DFT results

Crystal  Symmetry  System  Method  Magnetic moment [μB/atom]  experiment
FeNi  Pmma, orthorhombic  in the FePd lattice  PBEsol  1.75  unstrained Fe0.5Ni0.5 (alloy, Fm-3m): saturation moment per atom = 1.65 μB (magnetisation)